{"compound": "rhombohedral MnPd₆Pb", "space_group": "R-3m", "method": "r2SCAN", "B0 [GPa]": 152}
{"compound": "rhombohedral ZnBe₄PoTe₄", "space_group": "R3m", "method": "r2SCAN", "B0 [GPa]": 55}
{"compound": "monoclinic Nb₇Pd₄Pt₁₂Au₄", "space_group": "C2/m", "method": "r2SCAN", "B0 [GPa]": 230}
{"compound": "tetragonal LaNiSi", "space_group": "I4₁md", "method": "r2SCAN", "B0 [GPa]": 97}
{"compound": "orthorhombic FeIrO₄", "space_group": "Cmmm", "method": "r2SCAN", "B0 [GPa]": 216}
{"compound": "orthorhombic ordered Cs₀.₅Li₀.₅I", "space_group": "Cmc2₁", "method": "r2SCAN+rVV10", "B0 [GPa]": 14}
{"compound": "triclinic Ba₇CuAl₁₇Se₃₂", "space_group": "P1", "method": "r2SCAN", "B0 [GPa]": 30}
{"compound": "hexagonal Ti₂WSi₆", "space_group": "P6₂22", "method": "r2SCAN", "B0 [GPa]": 179}
{"compound": "orthorhombic RaIrGa₄", "space_group": "Pmma", "method": "PBEsol", "B0 [GPa]": 62}
{"compound": "orthorhombic TiGeO₄", "space_group": "Cmmm", "method": "r2SCAN+rVV10", "B0 [GPa]": 247}
{"compound": "orthorhombic palladium ditelluride", "space_group": "Pnnm", "method": "r2SCAN", "B0 [GPa]": 75, "lab value": "PdTe2 (trigonal layered CdI2-type, P-3m1): bulk modulus 59 GPa (powder, 300 K, high-pressure XRD)"}
{"compound": "tetragonal KGaTe₂", "space_group": "I4/mcm", "method": "r2SCAN", "B0 [GPa]": 21}
{"compound": "trigonal NaW₄Si₉P₁₅", "space_group": "P-3m1", "method": "r2SCAN+rVV10", "B0 [GPa]": 47}
{"compound": "hexagonal LiMgSb", "space_group": "P6₃mc", "method": "r2SCAN+rVV10", "B0 [GPa]": 35}
{"compound": "tetragonal NbRh", "space_group": "P4/mmm", "method": "r2SCAN", "B0 [GPa]": 237}
{"compound": "cubic CsUO₃", "space_group": "Pm-3m", "method": "r2SCAN", "B0 [GPa]": 143}
{"compound": "monoclinic Ca₅Ag₄Mg₅F₂₄", "space_group": "P2₁/c", "method": "r2SCAN+rVV10", "B0 [GPa]": 80}
{"compound": "Mn3O2(TeO3)2", "space_group": "C2", "method": "r2SCAN+U+rVV10", "B0 [GPa]": 57}
{"compound": "tetragonal Nb₂S", "space_group": "P4/nmm", "method": "r2SCAN", "B0 [GPa]": 75}
{"compound": "triclinic Y₃CuO₆", "space_group": "P-1", "method": "r2SCAN+U+rVV10", "B0 [GPa]": 154}
{"compound": "monoclinic K₄Ce₃O₇(O₂)", "space_group": "Cm", "method": "r2SCAN", "B0 [GPa]": 68}
{"compound": "trigonal CsSc₂ThAsTe₃", "space_group": "P-3m1", "method": "r2SCAN", "B0 [GPa]": 48}
{"compound": "tetragonal CdAlBS₄", "space_group": "I-4", "method": "r2SCAN+rVV10", "B0 [GPa]": 60}
{"compound": "tetragonal Tl₄WO₅", "space_group": "I4", "method": "r2SCAN+U", "B0 [GPa]": 43}